Simulation summary

formula & symmetry & system & experiment & functional & result \\
\hline
Na2PtSe2 & Cmc21 & +2.4% uniaxial strain along [010], other dimensions held & - & DFT-PBEsol & computed band gap 0.8 eV \\
CaY2O4 & #227 & - & - & DFT-PBEsol & mean atomic volume 16 Å3/atom \\
Ti2N & #166 & - & Ti2N (P42/mnm): formation enthalpy -397.4 kJ/mol (handbook value quoted as experimental) & DFT-PBEsol & formation energy per atom -1.4 eV per atom \\
Zr2TaSi2 & P4/mbm & - & - & r²SCAN+SOC & mean density of states in a window of roughly ±0.2 eV centred on EF 0.392 states/eV per atom \\
AgCd2GaO4 & #121 & - & - & DFT (r2SCAN) & unit cell dimension a 5.182 angstrom; unit-cell parameter c 8.829 angstrom; density 6.534 g cm⁻³; mean nearest-neighbour distance 2.000 angstrom \\
PbCd4Te2Se3 & Cm & - & - & rev-vdW-DF2 & computed direct band gap 1.344 eV \\
Pt3Sb & #194 & in the unit cell of Rh3Sb & - & DFT-PBEsol & mean density of states in a window of roughly ±0.2 eV centred on EF 0.612 states/eV per atom \\
MgLa4Cu & #123 & - & - & DFT (r2SCAN) & formation energy per atom -0.1 eV per atom \\